Compound, Symmetry, Case, Theory, Result, measured
NbN, I41md, -, DFT (r2SCAN), ρ 8.168 g/cm3; mean distance to the closest neighbouring atom 2.219 Å; cell parameter a 2.905 Å; cell parameter along the c axis 10.31 Å; mean N-site bond distance (CN = 6) 2.234 Å, "NbN (B1 (NaCl), Fm-3m): density = 8.43 g/cm³"
NaLiAg2Te2, P-3m1, -, DFT (PBE), atomic volume 25 Å^3/atom, -
TiZr2O6, I4/mmm, -, DFT (PBEsol), atomic volume 10 Å^3/atom, -
Mg2H2SiO5, Imm2, -, DFT (PBEsol), atomic volume 12 Å^3/atom, -
WMoS2Se2, P-6m2, "-4.5% biaxial strain in the (0001) plane, other dimensions held", HSE06@PBE, theoretical energy band gap 1.2 eV, "WMoS2Se2 (alloy, P63/mmc): optical gap = 1.74 eV (nanostructure, UV-Vis absorbance)"
ScTeCl, -, nanosheet, DFT (PBE), E_vac − E_CBM 4.9 eV, -
PdNiSi2, P21/m, +1.5% biaxial strain parallel to (001), DFT (PBEsol), cell parameter a 5.440 Å; unit cell dimension b 3.446 Å; cell parameter along the c axis 5.749 Å; ρ 6.818 g/cm3; mean distance to the closest neighbouring atom 2.335 Å; shortest Pd–neighbor distance in the first coordination shell 2.433 Å, -
InGaAlSb3, Cm, -, SevenNet-0 (machine-learned potential), formation energy from the elements -0.1 eV atom⁻¹, -